Calculated properties

* YRuZn (P-6m2): PET-OMAD-S (machine-learned potential) volume 18.7 Å³ per atom
* Au$_2$AgCu$_2$Sn (P-4m2, no. 115): r2SCAN volume 19.1 Å³ per atom
* LaCO (C2/m): SevenNet-l3i5 (machine-learned potential) volume 17.3 Å³ per atom
* SrScIn (P4/nmm): r2SCAN volume 32.4 Å³ per atom
* BiInF$_4$ (C2/c, no. 15): PET-MAD-S 1.6 (machine-learned potential) volume 19.6 Å³ per atom
* Ti$_2$CuSn (P4/mmm, no. 123): SevenNet-l3i5 (machine-learned potential) volume 16.6 Å³ per atom
* Co$_2$WSi$_2$ (Fmmm, no. 69): r²SCAN+rVV10 volume 12.0 Å³ per atom
* AuAgSb$_4$ (P2/m, no. 10): optPBE-vdW volume 26.4 Å³ per atom
* CrRh (Pmma), at 6 GPa: SevenNet-l3i5 (machine-learned potential) volume 12.8 Å³ per atom
* RuAu$_3$ (Cmmm, no. 65): PBEsol volume 16.1 Å³ per atom
* HfZr$_2$ (I4/mmm, no. 139): vdW-DF2 volume 24.1 Å³ per atom
* Ti$_3$GaC (Cmcm, no. 63): r²SCAN+SOC volume 14.0 Å³ per atom
* MgNb$_2$Rh$_3$ (P4/mmm, no. 123): HSE06 volume 15.2 Å³ per atom
* BiSO3F (P21/m): PBEsol volume 17.4 Å³ per atom
* CaB$_2$TiO$_6$ (R-3c, no. 167): PBEsol volume 10.5 Å³ per atom
* rock-salt GaN (Fm-3m), +3% biaxial strain in the (110) plane: r²SCAN+D4 volume 9.8 Å³ per atom [experiment: unstrained GaN (P63mc): volume = 11.52 Å³/atom (diffraction)]